Simulation summary

Formula & Symmetry & Functional & Shear modulus G [GPa] & Tensile modulus [GPa] & observed \\
\hline
tetragonal InCu₂BS₄ & I4̄2m, no. 121 & r2SCAN & 40 & 106 & - \\
orthorhombic ordered Mg₀.₅Zn₀.₅O & Pmc2₁, no. 26 & r2SCAN & 46 & 124 & - \\
cubic TiCa₆O₈ & Fm3̄m, no. 225 & r2SCAN & 78 & 190 & - \\
monoclinic HgAg₂SiTe₃S & Cm, no. 8 & r2SCAN+rVV10 & 12 & 32 & - \\
tetragonal In₃Rh₄Mn & P4/mmm, no. 123 & r2SCAN & 79 & 206 & - \\
tetragonal silver tetraiodomercurate & P4̄2m, no. 111 & r2SCAN+rVV10 & 5 & 14 & - \\
hP16-tungsten triboride & - & r2SCAN & 254 & 594 & - \\
orthorhombic Fe₂CeGeC & Cmcm, no. 63 & r2SCAN & 75 & 188 & - \\
monoclinic AlGaTe₃ & Cc, no. 9 & r2SCAN+rVV10 & 19 & 48 & - \\
trechmannite (AgAsS₂) & - & r2SCAN+rVV10 & 16 & 41 & - \\
Sr3In2Ge & Cmcm & r2SCAN & 23 & 56 & - \\
cubic ordered Mg₀.₂₅Cd₀.₇₅Se & P4̄3m, no. 215 & r2SCAN & 16 & 43 & - \\
tetragonal TaHfC₂ & I4₁/amd, no. 141 & r2SCAN & 220 & 528 & TaHfC2 (alloy, Fm-3m): Young's modulus 523.8 GPa \\
monoclinic Nb₃InO₉ & P2₁, no. 4 & r2SCAN & 43 & 111 & - \\
orthorhombic VCa₂O₃ & Immm, no. 71 & r2SCAN & 82 & 202 & - \\
monoclinic Pr₂C₂H & C2/c, no. 15 & r2SCAN & 29 & 75 & - \\